Calculations on Hf2Ti2Al3 in P6/mmm with PET-OMat-S (machine-learned potential) yield a compression modulus of 104 GPa. Calculations on TiMn2Ga in Fm-3m with r²SCAN+rVV10 (remark: doubtful) yield a mean density of states in a window of roughly ±0.2 eV centred on EF of 0.722 states/eV per atom, an average Fermi velocity of 4.090 10⁵ m/s, a near-EF spin polarization of -24.75 % and a largest local spin magnetic moment μ_spin of 3.184 μ_B. With PBEsol, we obtain for La2LuNi2 in Cmmm a cell volume per atom of 23 Å3/atom. Experiment gives unstrained Mg3N2 (Ia-3) a band gap of 2.8 eV. With SCAN+rVV10, we obtain for Mg3N2 in P63/mmc (+3% isotropic strain within the (0001) plane) a calculated Eg (direct) of 1.783 eV. Calculations on MgZn2Te3 in P-4m2 with PBEsol yield a lowest zone-center optical phonon frequency (negative if imaginary) of 32.20 cm^-1, an average lattice thermal conductivity at 300 K of 8.626 W m-1 K-1, an in-plane (⊥ c) lattice thermal conductivity at 300 K of 9.786 W m-1 K-1 and a mean κ_lat of the monoisotopic crystal at T = 300 K of 8.881 W m-1 K-1. With PET-OMAD-S (machine-learned potential), we obtain for Zr3NbN4 in Pm-3m a Voigt–Reuss–Hill shear modulus of 127.4 GPa, an isotropic Young's modulus in the Voigt–Reuss–Hill (VRH) scheme of 327.6 GPa, a stiffness matrix element C11 of 547.5 GPa, a stiffness matrix element C12 of 108.8 GPa, a stiffness matrix element C44 of 87.08 GPa and a νH of 0.286. Calculations on Ge4Sn in C2/m with PBEsol yield a cell volume per atom of 25 Å3/atom. With r²SCAN, we obtain for NiCu2In4 in R-3m (remark: without LO-TO splitting) a maximum zone-center phonon frequency (no LO-TO splitting) of 237 cm^-1. With r²SCAN+D3(BJ), we obtain for Na5AuO2Te in P4/mmm (remark: doubtful: it includes the strain energy of another functional's geometry) a formation energy from the elements of -1.2 eV atom⁻¹. Calculations on YNbO4 in Cmc21 with r²SCAN yield a me* of 1.50 mₑ. With HSE06, we obtain for Sc3Se2S2 in C2/m (+2% isotropic strain within the (001) plane) a calculated bandgap of 0.0 eV. Calculations on Mg5CdPt4Au2 in I4/mmm with r²SCAN yield a cell volume per atom of 16 Å3/atom.